At the PET-OMat-S (machine-learned potential) level, Ru4Ni3 [I4/mmm] shows a formation enthalpy of 0.12 eV/atom.
According to DFT-PBEsol, Zr2Ru3PdSi2Ge [Amm2] has a formation enthalpy of -0.72 eV/atom.
At the DFT-PBEsol level, RuSn8 [P-62m] shows a formation enthalpy of -0.07 eV/atom.
According to RPA@PBEsol, GaMnCo₂ [#123] (input structure: variant 2 in space group P4/mmm) (remark: doubtful: it includes the strain energy of another functional's geometry) has a formation enthalpy of -0.18 eV/atom. When GaMnCo2 (Fm-3m) is measured, the formation enthalpy is -120 kJ/mol, or -0.312 eV/atom (powder, 298 K, high-temperature direct synthesis calorimetry).
According to LAK, Ru₆TiScB [#131] (remark: doubtful: it includes the strain energy of another functional's geometry) has a formation enthalpy of -0.31 eV/atom.
According to hybrid DFT (HSE06), Ga₂Zn₂N₂SO [#6] (remark: doubtful: it includes the strain energy of another functional's geometry) has a formation enthalpy of -0.72 eV/atom.
At the DFT (r2SCAN) level, RbNaBa2P2 [P-4m2] shows a formation enthalpy of -0.85 eV/atom.
At the DFT-PBEsol level, LiHfPd2 [Fm-3m] shows a formation enthalpy of -0.60 eV/atom.